- 1T-TiTe2 (P-3m1): the RPA on the volume (on r2SCAN's orbitals) RPA atomic volume 26.89 Å^3/atom [experimental value: volume 26.76 Å³/atom (diffraction)]
- tetragonal BiIn$_{4}$Te$_{3}$ (#139): the RPA on the volume (on r2SCAN's orbitals) RPA atomic volume 29.51 Å^3/atom
- NiAs-type PtSb (#194): the RPA on the volume (on r2SCAN's orbitals) RPA atomic volume 20.71 Å^3/atom [experimental value: volume 20.10 Å³/atom (diffraction)]